DFT results

formula  symmetry  experiment  theory  atomic volume [Å^3/atom]
Ti2Mo2N3  C2/m  -  r2SCAN  11
Zn$_{2}$HgSSe$_{2}$  P3m1, no. 156  -  PBEsol  23
MgCs$_{2}$BrClI$_{2}$  Immm, no. 71  -  PBEsol  37
antifluorite Li$_{2}$O  -  volume 8.26 Å³/atom (diffraction)  PBEsol+D3(BJ)  8